A Ga-for-Si substitution (5-fold site) in CaIrSi3 (space group I4mm) (1 in 15) was studied in optB88-vdW, where its DOS near E_F (about ±0.4 eV) equals 0.368 states/eV per atom. A neutral Nb vacancy (site 2 of 2) in Ta2Nb2TiC5 (space group Cm) (30-atom cell, from the pure elements) was studied in PBE, where its ΔE_f equals 4.67 eV. The (11-20) surface of Zn2SSe (space group R3m) (4.0 Å film) was studied in PBE, where its calculated minimum direct band gap equals 2.610 eV. GeSi2N4 (space group P21/m) was studied in PET-MAD-S 1.6 (machine-learned potential), where its enthalpy of formation equals -0.93 eV per atom. Sb substituting for Ge (site 1 of 2) in HfSnGe2O8 (space group I-4) (1 in 8) was studied in PBE, where its lattice parameter a equals 4.896 angstrom, its unit-cell parameter c equals 10.97 angstrom, its doped-site bond distance d_avg, averaged over the 4 nearest neighbours equals 2.070 angstrom and its ΔV_atom/V_atom equals 2.942 %. Within PBE, AuInSn (space group P3m1) is found to have a V/N of 25.2 Å³ per atom. Hg2Mg5ZnS4Te4 (space group P1) was studied in HSEsol (remark: doubtful: it includes the strain energy of another functional's geometry), where its energy of mixing ΔE_mix (reference states: HgZn3S2Te2 and HgMg3S2Te2, both in space group Cm) equals 14.56 meV per atom. Co4SiV (space group Pmc21) was studied in PET-OMat-S (machine-learned potential), where its enthalpy of formation equals -0.31 eV per atom. Al substituting for Sn in SnSi7 (space group Amm2) (1 in 4) was studied in LDA, where its substitution energy E_sub equals 0.27 eV. A neutral vacant Na site in a sheet of NaTiWO4 (28-atom cell) was studied in PBEsol (remark: doubtful), where its E_vac − E_F equals 6.62 eV. the (11-20) Al3PAs2 surface (space group P3m1) (9.9 Å film) was studied in r2SCAN, where its surface energy γ equals 0.90 J m⁻². Within PET-MAD-S 1.6 (machine-learned potential), Pb3SSeTe (space group P3m1) is found to have an isotropic shear modulus μ (Hill approximation) of 23.36 GPa, an isotropic Young's modulus in the Voigt–Reuss–Hill (VRH) scheme of 60.08 GPa, a C11 of 76.74 GPa, a C12 of 26.60 GPa, a C13 of 37.42 GPa and a C33 of 64.84 GPa. the (1 0 0) Ru2Sb2TeS surface (space group P21) (11.9 Å film) was studied in revPBE (remark: doubtful), where its E_vac − E_F equals 4.51 eV. Within r2SCAN, a neutral As antisite on the In site (site 4 of 4) in In7As6Sb (space group I-4m2) (28-atom cell) is found to have a mean outward displacement of first-shell atoms from the defect site of -0.021 angstrom and a largest host-atom relaxation distance of 0.057 angstrom. Fe4MnPdPt2Ni8 (space group Fmm2) was studied in PBEsol, where its net spin moment equals 1.33 μB per atom. ordered Ge1.5Si1.5N4 (space group Pm) was studied in LDA, where its calculated widest band gap in the vicinity of the Fermi level equals 3.449 eV and its calculated energy gap between occupied and unoccupied states equals 3.449 eV. Within WC, a neutral vacant B site in w-BN (space group P63mc) (under +1.5% of biaxial strain in the (0001) plane, 48-atom cell) is found to have a total spin moment m_s of the cell of 3 Bohr magnetons and a maximum local spin moment of 0.534 Bohr magnetons. A neutral Au antisite on the Al site in Li2AuAlAs2 (space group R3m) (24-atom cell) was studied in PBEsol, where its mean outward displacement of first-shell atoms from the defect site equals 0.067 angstrom and its largest host-atom relaxation distance equals 0.240 angstrom. ilmenite MgSnO3 was studied in MACE-MPA-0 (machine-learned potential), where its V/N equals 11.7 Å³ per atom. SnCuO2 (space group P4mm) was studied in PBE+D3 (remark: doubtful: it includes the strain energy of another functional's geometry), where its enthalpy of formation equals -0.75 eV per atom. Within PBE+D3(BJ), a sheet of 1T-PtSe2 (space group P-3m1) (4 layers) is found to have an avg. NN distance r_NN of 2.522 angstrom, a height difference Δz between the highest and lowest atoms of 17.23 angstrom and a mean interlayer spacing ⟨d⟩ of 4.878 angstrom. Within PBE, the (0 0 1) rutile HfO2 surface (8.0 Å film) is found to have a surface energy γ of 2.13 J m⁻². Within LDA, a neutral Al antisite on the Sb site (next to 1 Al and 3 Ga) in ordered Ga0.5Al0.5Sb (space group Cm) (under -1% of biaxial strain in the (11-20) plane, 32-atom cell) is found to have a calculated energy gap between occupied and unoccupied states of 0.000 eV. The (110) surface of SrH2 (space group Fm-3m) (8.3 Å film) was studied in LDA, where its CBM depth below vacuum equals 2.28 eV. Al6As2PSb3 (space group P31m) was studied in PBEsol, where its calculated band-gap energy equals 0.27 eV. the (11-20) ordered Hg0.5Zn0.5Se surface (space group P3m1) (6.3 Å film) was studied in PBE, where its avg. NN distance r_NN equals 2.489 angstrom, its separation of the film's two opposite outermost atomic planes equals 4.738 angstrom and its separation of the closest pair of atoms equals 2.413 angstrom. Within PBEsol, the (1 1 0) ordered CuIn0.5Al1.5 surface (space group Fmm2) (4.3 Å film) is found to have an E_vac − E_F of 4.50 eV. Br substituting for Se (next to 2 Sn and 1 Ti) in TiSn3S6Se2 (space group Cm) (1 in 4) was studied in SCAN (remark: doubtful: it includes the strain energy of another functional's geometry), where its substitution energy E_sub equals -0.88 eV. Within WC, a sheet of ordered GeS0.5Se0.5 (space group P21/m) (4 layers) is found to have an ionization potential of 4.74 eV. When GeS0.5Se0.5 (alloy, Pnma) is measured, the ionisation energy is 5.6 eV (XPS). Within rev-vdW-DF2, a Pb-for-In substitution in wurtzite InP (space group P63mc) (1 in 18) (remark: doubtful: it includes the strain energy of another functional's geometry) is found to have a substitution energy E_sub of 1.33 eV. Within HSEsol, a sheet of Sn2H (with Cl for the outermost H) (remark: doubtful: the step to a band edge, which was taken from another method's bands, may not hold here) is found to have a calculated band-gap energy of 0.00 eV. Within PBE, the (1 1 0) Cs3CoF6 surface (space group Fm-3m) (6.8 Å film) (remark: not the ground state; doubtful: the cells may differ in a second way, such as a distortion that only some of them made, so their differences needn't come from the stated change) is found to have a surface energy γ of 0.13 J m⁻².